We ran PBE on Ni (nickel) (P = 12 GPa) and found that its D(E) averaged from about 0.2 eV below to about 0.2 eV above EF is 1.597 states/eV per atom, its mean Fermi velocity ⟨vF⟩ is 2.893 10⁵ m/s, its spin polarization near EF is -79.04 %, its maximum spin magnetic moment on a single atom is 0.616 μ_B, its Drude plasma energy ħω_p averaged over directions is 7.209 eV and its orientationally averaged ρλ figure of merit is 4.012 10⁻¹⁶ Ω m². Experimentally, Ni (Fm-3m) has a product of resistivity and mean free path of 18.3 10⁻¹⁶ Ω m² (film, 295 K, by Fuchs' model, Fuchs-Sondheimer fit of resistivity against thickness). Experimentally, Ni (Fm-3m) at ambient pressure has an ordered moment of 0.6 μB (for Ni, reduced to saturation at 0 K) and a plasma energy of 4.9 eV.
We ran MS2 on a two-dimensional structure of Fe₂STe (uniaxial strain εyy = +2.4%, y in-plane and ⊥ shortest lattice vector) and found that its D(E) averaged from about 0.2 eV below to about 0.2 eV above EF is 0.690 states/eV per atom.
We ran optB88-vdW on Mg2Cu5 (I4/mmm) (+1.5% biaxial strain in the (001) plane) and found that its D(E) averaged from about 0.2 eV below to about 0.2 eV above EF is 0.327 states/eV per atom.
We ran PBEsol on W2AlC (P63/mmc) (on the lattice of V2AlC) and found that its D(E) averaged from about 0.2 eV below to about 0.2 eV above EF is 0.482 states/eV per atom.
We ran LAK on BeAl₂CSi (No. 156) (P = 3 GPa) and found that its D(E) averaged from about 0.2 eV below to about 0.2 eV above EF is 0.061 states/eV per atom.
When rutile vanadium(IV) oxide (No. 136) is calculated with PBE, the D(E) averaged from about 0.2 eV below to about 0.2 eV above EF is 0.511 states/eV per atom, the spin polarization near EF is 96.62 % and the maximum spin magnetic moment on a single atom is 1.051 μ_B.
We ran PBE on Ag₄STe (No. 166) and found that its D(E) averaged from about 0.2 eV below to about 0.2 eV above EF is 0.126 states/eV per atom.
When HfFeGe (No. 189) is calculated with rev-vdW-DF2, the D(E) averaged from about 0.2 eV below to about 0.2 eV above EF is 0.563 states/eV per atom.
When Hg5STe4 (R3m) (on the lattice of Cd5STe4) is calculated with LDA (remark: doubtful), the D(E) averaged from about 0.2 eV below to about 0.2 eV above EF is 0.055 states/eV per atom.
We ran r2SCAN on RuNiGe₂ (No. 26) ((001) biaxial strain, ε = -1.2%) and found that its D(E) averaged from about 0.2 eV below to about 0.2 eV above EF is 0.253 states/eV per atom, its strain energy is 3.758 meV/atom and its average of the two in-plane principal stresses (tension taken as positive) is -3.370 GPa.
We ran r2SCAN on Cu₂In₅ (No. 139) (P = 8 GPa) and found that its D(E) averaged from about 0.2 eV below to about 0.2 eV above EF is 0.378 states/eV per atom.
We ran PBE on HfSi₂ (hafnium disilicide) (No. 70) (lattice parameters set to VSi₂ values) and found that its D(E) averaged from about 0.2 eV below to about 0.2 eV above EF is 0.264 states/eV per atom.
We ran PBE on W₂MoGe₃Si₃ (No. 8) (+0.75% strain applied along the [001] axis) and found that its D(E) averaged from about 0.2 eV below to about 0.2 eV above EF is 0.151 states/eV per atom, its strain energy is 0.999 meV/atom and its uniaxial stress (tension positive) is 2.837 GPa.
We ran PBEsol on CrCoBr₄ (No. 65) (P = 6 GPa) (remark: doubtful) and found that its D(E) averaged from about 0.2 eV below to about 0.2 eV above EF is 0.646 states/eV per atom.
We ran r2SCAN on CoAgCu (No. 44) (P = 6 GPa) (remark: doubtful: the average over energy may be far from the value at the Fermi level itself, and can even change the other way) and found that its D(E) averaged from about 0.2 eV below to about 0.2 eV above EF is 0.631 states/eV per atom.
We ran revPBE on TiNbC₂ (No. 123) and found that its D(E) averaged from about 0.2 eV below to about 0.2 eV above EF is 0.328 states/eV per atom and its mean Fermi velocity ⟨vF⟩ is 6.184 10⁵ m/s.